First-principles data

Zr2Ti3Nb (space group P-6m2) by r2SCAN => V/N 19.1 Å3/atom
MgSnCS (space group R3m) by PBEsol => V/N 20.1 Å3/atom
CoNiAlIn (space group I4/mmm) by PBEsol => V/N 13.3 Å3/atom
PtSn4 (space group Ccce) by PBE => V/N 24.7 Å3/atom; vs experiment: volume = 23.39 Å³/atom (diffraction)
GaAl4P5 (space group R3m) by PET-OMAD-S (machine-learned potential) => V/N 20.4 Å3/atom
PbCdTe2 (space group R-3m) by PBEsol => V/N 30.0 Å3/atom
magnesium metasilicate (MgSiO3) (space group C2/m) by rigid-ion Morse (force field) => V/N 9.5 Å3/atom; vs experiment: MgSiO3 (Pbca): volume = 10.40 Å³/atom (diffraction)
ordered In0.5Al0.5Sb (space group Pmn21) by LDA => V/N 30.9 Å3/atom